DFT results

crystal  space group  theory  bulk modulus [GPa]  expt.
SrSc4Ni5  P4/mmm  MACE-MPA-0 (machine-learned potential)  77  -
monoclinic AgPdZnSi2  C2  PET-OMAD-S (machine-learned potential)  109  -
hexagonal CaC6  P63/mmc  HSEsol  170  CaC6 (rhombohedral, R-3m): bulk modulus = 119 GPa (300 K, synchrotron x-ray diffraction in diamond-anvil cell)
monoclinic MgCoZn12  C2/m  SevenNet-l3i5 (machine-learned potential)  68  -
hexagonal Sc4InC2S  P-6m2  DFT (PBEsol)  104  -
monoclinic TaNbCl6Br2  C2  HSE06+D3  13  -
KNaTc2Cl12  R-3m  PET-MAD-S 1.6 (machine-learned potential)  13  -
monoclinic MnFeB8  P2/m  r2SCAN meta-GGA  283  -